Ni3Mo2O8(SeO3) (P-1): calculated and measured properties

Volume
- calculated, r2SCAN+U: 11.79 Å³/atom
- measured: 11.78 Å³/atom (293 K, diffraction)